Calculated properties

Q: What does r2SCAN give for Mg2ScTaO6 (R3)?
A: The net magnetization is 0.00 μB/atom.

Q: What does r2SCAN give for B2 AuCd?
A: The shear modulus μ is 15 GPa and the Young's modulus of elasticity is 42 GPa.

Q: What does r2SCAN give for LiGdO2 (Pnma)?
A: The net magnetization is 0.00 μB/atom.

Task: estimate the r2SCAN result for a (010) slab of Bi16Mg7PdO48 (Fmmm).
Answer: E_surf 0.91 J/m2

Task: estimate the the study of adsorption in HSE06 (starting from r2SCAN's structures) result for the (31-1) surface of Zr4N3 (C2/m).
Answer: ΔE_ads(CO) at the HSE06 level -3.542 eV

Task: estimate the r2SCAN result for Fe19Si12O48 (P-1).
Answer: shear modulus μ 63 GPa and Young's modulus of elasticity 164 GPa

Q: What does RPBE give for a (011) slab of AuIn (Pnma)?
A: The WF is 4.01 eV.

Task: estimate the r2SCAN result for Cu2MnSn (Fm-3m).
Answer: mass density 8.37 g/cm³, E_hull (compound itself excluded from the hull) 71 meV per atom, crystal binding energy relative to isolated atoms 3.55 eV per atom and DOS at the Fermi level 0.25 per eV per atom

Q: What does DD-RSH-CAM with spin-orbit coupling give for MgSn2O3 (Pnma)?
A: The calculated electronic band gap is 1.87 eV.

Task: estimate the r2SCAN result for the (111) surface of Co20Al3B6 (Fm-3m).
Answer: E_surf 2.28 J/m2

Task: estimate the r2SCAN+rVV10 result for C40 CrSi2.
Answer: compression modulus 219 GPa
Measurements on it find a bulk modulus of 172 GPa (single crystal).

Task: estimate the r2SCAN result for Ca3Pd2AsP2 (Cmcm).
Answer: compression modulus 72 GPa

Q: What does the study of a defect (r2SCAN+rVV10, against HSE06's band edges) give for a S interstitial in In3GaSb4 (I-42m)?
A: The defect formation enthalpy at mid-gap EF under the growth conditions most favourable to the defect is 1.97 eV and the interstitial E_f at EF = Eg/2 (elemental chemical potential) is 0.84 eV.

Task: estimate the r2SCAN+rVV10 result for a (111) slab of Y3Cu3Sb4 (I-43d) (remark: may be polar).
Answer: E_surf 1.36 J/m2

Task: estimate the r2SCAN result for the (20-1) surface of RbHf5Te8 (C2/m).
Answer: Ead (intact H2O, r2SCAN) -0.72 eV

Task: estimate the r2SCAN result for PrIrP (I4_1md).
Answer: ΔEf -1.27 eV per atom

Task: estimate the r2SCAN, at 300 K with vibrations result for Ti3GeN2 (P6_3/mmc).
Answer: mean atomic volume at T = 300 K (r²SCAN, lattice vibrations included) 11.74 Å^3/atom

Q: What does HSE06 give for CsHoZnSe3 (Cmcm) (remark: 4f moments left out)?
A: The net magnetization is 0.00 μB/atom.

Task: estimate the the study of a defect in DD-RSH-CAM (with r2SCAN+rVV10's lattice and size correction) result for a Cl interstitial in CdZn3Te4 (P-43m).
Answer: DD-RSH-CAM donor ionization energy 1.65 eV, EA − E_VBM of the defect (DD-RSH-CAM) 0.94 eV and deepest defect level from the nearest band edge (DD-RSH-CAM) 0.94 eV

Q: What does r2SCAN give for the (012) surface of Ba2CuSn3 (Fmmm)?
A: The WF is 3.35 eV.

Q: What does HSE06 give for Ga2GeSe (I-42d)?
A: The calculated Eg^dir is 1.19 eV and the bandgap calculated with spin–orbit coupling (SOC) is 1.08 eV.

Q: What does RPBE give for a (11-20) slab of PtTl (P6_3/mmc)?
A: The WF is 4.29 eV.

Q: What does r2SCAN+U give for Ba7Mg2Mn3V2O20 (R-3m)?
A: The compression modulus is 100 GPa.

Q: What does r2SCAN+U give for double perovskite Sr2NiMoO6 (I4/m) (face: (0 0 1))?
A: The η_OER is 0.95 V, the free energy change from *OH to *O is 1.98 eV and the free energy of adsorption ΔG_ads of OH is 2.18 eV.

Task: estimate the r2SCAN result for CuCdAlS3 (C222_1).
Answer: shear modulus μ 27 GPa and Young's modulus of elasticity 74 GPa

Q: What does r2SCAN+rVV10 give for SmPdGa3 (I-4m2)?
A: The ΔEf is -0.76 eV per atom.

Q: What does r2SCAN give for a (110) slab of KZnInSe3 (Cmcm)?
A: The E_surf is 0.31 J/m2.

Q: What does r2SCAN give for Ag2PbP2O7 (P-1)?
A: The ΔEf is -1.75 eV per atom.

Task: estimate the r2SCAN result for Cd2SiO4 (Pnma).
Answer: volume per atom 15.5 Å^3/atom

Q: What does HSE06 give for Mg2Ge3O8 (P6_3mc)?
A: The calculated electronic band gap is 4.84 eV.

Q: What does r2SCAN+rVV10 give for Ca3Pd2 (R-3)?
A: The compression modulus is 43 GPa.

Task: estimate the r2SCAN+U result for NaFeMo2O8 (C2/c).
Answer: largest atom-resolved magnetic moment 4.02 Bohr magnetons, saturation magnetic polarisation Js 0.00 T and magnetic energy difference ΔE = E_other − EFM (lowest-energy other order) -4 meV per magnetic atom